Calculated properties

We ran SCAN on WCo2Al in Fm-3m (spins alternating (001) planes) and found that its net magnetic moment μ is 0.0 μB per atom.
We ran r2SCAN+rVV10 on a sheet of SnPt2S2Te3Se (-2.4% uniaxial strain along a shortest lattice vector) (remark: doubtful) and found that its electron affinity χ is 4.3 eV.
We ran PBE0@PBE on W$_2$S$_3$Se in Cm (under 1 GPa pressure) and found that its theoretical minimum direct band gap is 2.650 eV.
When Al$_2$Co in P$\bar{3}$m1 (FM spin arrangement) is calculated with LDA, the elastic constant C$_{13}$ is 64.04 GPa, the elastic constant C$_{33}$ is 301.6 GPa, the elastic constant C$_{44}$ is 53.11 GPa, the largest on-site spin moment is 0.250 μB, the Poisson's ratio (Hill) is 0.289 and the polycrystalline longitudinal elastic wave velocity v$_l$ is 6.637 km s⁻¹.
We ran r2SCAN+rVV10 on boron nitride in P$\bar{6}$m2 ((0001) in-plane biaxial strain of +3%) and found that its theoretical electronic band gap is 4.7 eV. Experimentally, unstrained BN (P-6m2) has an optical gap of 6.04 eV (deep-UV cryogenic micro-photoluminescence of the exciton).
We ran r2SCAN on wurtzite magnesia in P6$_3$mc ((11$\bar{2}$0) in-plane biaxial strain of +1%) and found that its effective mass of electrons is 0.36 m_e.
We ran PBE on LaAsTe$_3$ in P2$_1$/m (+3% strain along [100], no Poisson relaxation) and found that its average nearest-neighbor distance is 2.784 Å, its shortest As nearest-neighbour distance is 2.646 Å and its largest As–ligand distance in the first coordination shell is 2.675 Å.
When Ge$_2$N$_2$O in Cmc2$_1$ is calculated with PBE, the largest O–ligand distance in the first coordination shell is 1.793 Å.
When mercuric sulfide in P6$_3$mc is calculated with PBEsol, the lattice constant a is 4.164 Å, the c lattice constant is 20.39 Å, the ρ is 7.569 g/cc and the average nearest-neighbor distance is 2.549 Å. In experiments on HgS (trigonal, red, P3121), the density is 8.1 g/cm³ (293 K).
When CuTa in R$\bar{3}$m is calculated with PET-OMat-S (machine-learned potential), the atomic volume is 16 Å³ per atom.
We ran vdW-DF-cx on YLaC$_2$I$_2$ in Cm and found that its atomic volume is 26 Å³ per atom.
We ran AM05 on SnSi$_5$ in P$\bar{6}$m2 and found that its electronic DOS in a window of about ±0.4 eV centered on the Fermi energy is 0.117 states/eV per atom.
We ran r2SCAN on Ga$_3$AsP$_2$O$_{12}$ in C2 ((001) in-plane biaxial strain of -0.8%) and found that its total energy per atom referenced to zero strain is 0.656 meV per atom and its mean in-plane stress (negative in compression) is -0.590 GPa.
When β-silver bismuth diselenide (uniaxially strained by +2.4% along [11$\bar{2}$0]) is calculated with PBEsol, the total energy per atom referenced to zero strain is 2.534 meV per atom and the uniaxial stress (tension positive) is 1.416 GPa.
We ran r2SCAN on RuMoN$_2$ in P3m1 (under 20 GPa pressure) and found that its change in cell volume is -6.108 %.
When SnInCu$_6$ in P4/mmm (under biaxial strain of +1% in the (001) plane, other dimensions fixed) is calculated with PET-OMAD-S (machine-learned potential), the total energy per atom referenced to zero strain is 2.076 meV per atom and the mean in-plane stress (negative in compression) is 2.348 GPa.
We ran PBE on Ti2Mn6B5 in R-3m and found that its atomic volume is 10 Å³ per atom.
When VHfZrNbO8 in #82 (1.5 GPa) is calculated with r2SCAN, the net magnetic moment μ is 0.2 μB per atom.
We ran PBE on a sheet of Mo2SSe3 (+3% uniaxial strain along a shortest lattice vector, other dimensions held) (remark: doubtful) and found that its electron affinity χ is 4.0 eV.
When Ge$_2$SeTe in R$\bar{3}$m is calculated with PET-OMat-S (machine-learned potential), the atomic volume is 25 Å³ per atom.
We ran PBE+D3(BJ) on In2SeS in P63mc and found that its atomic volume is 28 Å³ per atom.
When Co$_6$TaTi in P4/mmm (uniaxially strained by +3.6% along [100]) is calculated with SevenNet-l3i5 (machine-learned potential), the total energy per atom referenced to zero strain is 5.403 meV per atom and the uniaxial stress (tension positive) is 4.232 GPa.
We ran PBEsol on Ru$_2$NF$_2$Cl in Pmmm and found that its ρ is 5.985 g/cc, its average nearest-neighbor distance is 2.080 Å, its lattice constant a is 2.976 Å, its b is 4.008 Å, its c lattice constant is 6.735 Å and its mean Ru-site bond distance (CN = 4) is 1.989 Å.
We ran PBE+D3(BJ) on TiHfSSe$_3$ in P3m1 and found that its electronic DOS in a window of about ±0.4 eV centered on the Fermi energy is 0.227 states/eV per atom.